DFT results

| Crystal | Space group | System | Method | Calculated bandgap [eV] | experimental value |
|---|---|---|---|---|---|
| Ti4Nb4Zn | I4/mmm, No. 139 | (100) facet, 14.0 Å slab | hybrid DFT (HSE06) | 0.00 | - |
| CsAcSSe | R3m, No. 160 | (11-20) facet, 8.9 Å slab | sX-LDA | 2.66 | - |
| Si | P21/m, No. 11 | - | DFT-PBEsol | 0.16 | Si (diamond cubic, Fd-3m): band gap 1.12 eV (300 K, absorptance spectroscopy with Tauc analysis) |
| MoIr2 | Pnma | - | r2SCAN+SOC | 0.00 | - |
| Ta2WO6 | C2/m, No. 12 | - | hybrid DFT (HSE06) | 0.00 | - |
| In4AlP2Sb3 | C2, No. 5 | - | DFT (r2SCAN) | 0.66 | - |
| AgCu4Al2 | - | slab model of the (100) surface, thickness ≈ 8 Å, indices referred to the ordered cell, Rh substituted for the outermost Ag | hybrid DFT (HSE06) | 0.00 | - |
| AuAg8 | - | slab model of the (110) surface, approx. thickness: 12 Å, orientation: {100} (parent cubic basis) | DFT-PBEsol | 0.00 | - |
| Be2Zr | P6/mmm, No. 191 | (10-11) facet, 9.2 Å slab | DFT-PBEsol | 0.00 | - |
| Ga4As3Bi | P-43m, No. 215 | - | DFT (LDA) | 0.00 | - |
| W3Co2Al3 | P-62m, No. 189 | - | hybrid DFT (HSE06) | 0.00 | - |
| InAl4As3Sb2 | C2 | (100) surface, 18.8 Å film | MVS | 1.06 | - |
| BaMgAu2Zn | I-4m2, No. 119 | (100) facet, 4.3 Å slab | hybrid DFT (HSE06) | 0.00 | - |
| Zr2VTe6 | C2/m | sheet, 2 layers | HSE06+D3(BJ) | 0.00 | - |
| InGa3PAs3 | R3m, No. 160 | (11-20) facet, 6.1 Å slab | hybrid DFT (HSE06) | 0.93 | - |
| Ag2Zn8Ga | C2/m, No. 12 | - | hybrid DFT (HSE06) | 0.00 | - |